{"formula": "cadmium zinc tin oxide CdZnSn2O6", "sg": "R3, no. 146", "case": "ε_[11-20] = -0.5%, uniaxial", "xc": "HSE06@PBE", "calculated band gap [eV]": 2.96}
{"formula": "tin titanium oxide SnTiO4", "sg": "F-43m, no. 216", "xc": "r²SCAN0", "calculated band gap [eV]": 6.88}
{"formula": "GeTiO4", "sg": "Pmn2_1, no. 31", "xc": "DFT-LDA", "calculated band gap [eV]": 1.63}
{"formula": "β′-AgZn", "sg": "Pm-3m", "case": "+2% uniaxial strain along [111]", "xc": "DFT-LDA", "calculated band gap [eV]": 0.00, "experimental value": "unstrained AgZn (phase not stated): band gap 0 eV (metallic, no gap)"}
{"formula": "ordered InP0.5As0.5", "sg": "P3m1, no. 156", "xc": "PBE0", "calculated band gap [eV]": 1.24}
{"formula": "cobalt zinc telluride CoZnTe2", "sg": "P-3m1, no. 164", "xc": "rSCAN", "calculated band gap [eV]": 0.00}
{"formula": "SnPbSeTe", "case": "sheet", "xc": "HSE06@PBE", "calculated band gap [eV]": 0.87}
{"formula": "sodium bismuth zirconium oxide NaBiZr2O6", "sg": "R3, no. 146", "case": "at 4 gigapascals", "xc": "HSEsol", "calculated band gap [eV]": 4.08}
{"formula": "SnCdSSe", "sg": "R3m, no. 160", "xc": "r2SCAN meta-GGA", "calculated band gap [eV]": 0.72}
{"formula": "Cd2Nb2O7", "sg": "Fd-3m", "xc": "WC", "calculated band gap [eV]": 1.94}
{"formula": "AgCuAl2", "sg": "Cm", "case": "+1.6% uniaxial strain along [001]", "xc": "DFT (PBE)", "calculated band gap [eV]": 0.00}
{"formula": "Li2PbGeSe4", "sg": "I-4, no. 82", "xc": "PBE+D3(BJ)", "calculated band gap [eV]": 0.49}
{"formula": "Ge", "sg": "P43212", "xc": "HSE06 hybrid DFT", "remark": "doubtful: the step to a band edge, which was taken from another method's bands, may not hold here", "calculated band gap [eV]": 0.76}
{"formula": "lithium tantalum niobium oxide Li2TaNbO6", "sg": "R3, no. 146", "case": "(11-20) biaxial strain, ε = +0.75%", "xc": "DFT (PBEsol)", "calculated band gap [eV]": 3.42}
{"formula": "Be4CuAl", "sg": "F-43m", "case": "-1.5% biaxial strain in the (110) plane", "xc": "vdW-DF2", "calculated band gap [eV]": 0.00}
{"formula": "ordered GaP0.5As0.5", "sg": "P3m1, no. 156", "case": "with the lattice vectors of In2PAs", "xc": "B3PW91", "calculated band gap [eV]": 0.00, "experimental value": "unstrained GaP0.5As0.5 (alloy, F-43m): band gap 2.0 eV (300 K)"}
{"formula": "ScPbPBr2", "sg": "P-6m2, no. 187", "xc": "GW (G0W0 from PBE)", "calculated band gap [eV]": 1.61}
{"formula": "ordered W0.5Mo0.5Te2", "sg": "P-6m2, no. 187", "case": "(0001) biaxial strain, ε = +4.5%", "xc": "WC", "calculated band gap [eV]": 0.27}
{"formula": "TiO2-II", "sg": "Pbcn, no. 60", "case": "ε_[010] = -3%, uniaxial", "xc": "GFN1-xTB (tight binding)", "calculated band gap [eV]": 1.98, "experimental value": "TiO2 (Pbcn): optical gap 3.18 eV (nanostructure, roughly, taken as an indirect gap, at an unstated temperature, by EELS and diffuse reflectance, on a nanocrystalline powder)"}
{"formula": "HfGeO4", "sg": "Cmmm", "xc": "GW (G0W0 from PBE)", "calculated band gap [eV]": 3.37}
{"formula": "CsY2CAs", "sg": "P4mm, no. 99", "case": "(001) biaxial strain, ε = -1%", "xc": "HSE06@PBE", "calculated band gap [eV]": 1.17}
{"formula": "tungsten sulfide WS2", "case": "2D sheet", "xc": "HSE06+SOC", "calculated band gap [eV]": 2.22}
{"formula": "gallium aluminum phosphide Ga5AlP6", "sg": "P3m1, no. 156", "xc": "WC", "calculated band gap [eV]": 1.39}
{"formula": "niobium cadmium phosphide Nb2Cd3P4", "sg": "P-43m, no. 215", "case": "with the lattice vectors of Nb2Cd3As4", "xc": "DFT (PBEsol)", "calculated band gap [eV]": 0.00}
{"formula": "ordered In0.5Ga0.5Te", "sg": "I4/mcm, no. 140", "xc": "LAK", "calculated band gap [eV]": 0.00}
{"formula": "hafnium hydride HfH2", "sg": "I4/mmm, no. 139", "case": "with the lattice vectors of TiH2", "xc": "DFT (PBEsol)", "calculated band gap [eV]": 0.00}
{"formula": "strontium lead oxide SrPbO3", "sg": "I4/mcm, no. 140", "xc": "PBEsol+D3(BJ)", "calculated band gap [eV]": 0.20, "experimental value": "SrPbO3 (Pnma): band gap 1.76 eV (optical)"}
{"formula": "trigonal Se", "sg": "P3_221, no. 154", "case": "at 2 gigapascals", "xc": "HSE06@PBE", "calculated band gap [eV]": 1.14, "experimental value": "Se (P3121) at ambient pressure: band gap 1.86 eV"}
{"formula": "hafnium zirconium copper silicide HfZrCu2Si4", "sg": "P4mm, no. 99", "xc": "DFT (PBEsol)", "calculated band gap [eV]": 0.00}
{"formula": "intermetallic CePdBi", "sg": "F-43m, no. 216", "xc": "r2SCAN meta-GGA", "calculated band gap [eV]": 0.33}
{"formula": "CuF2", "sg": "P42/mnm", "case": "-2.4% biaxial strain in the (001) plane", "xc": "DFT (PBEsol)", "calculated band gap [eV]": 0.00}
{"formula": "strontium hafnium zirconium oxide Sr2HfZrO6", "sg": "I4/m, no. 87", "xc": "DFT-LDA", "calculated band gap [eV]": 3.82}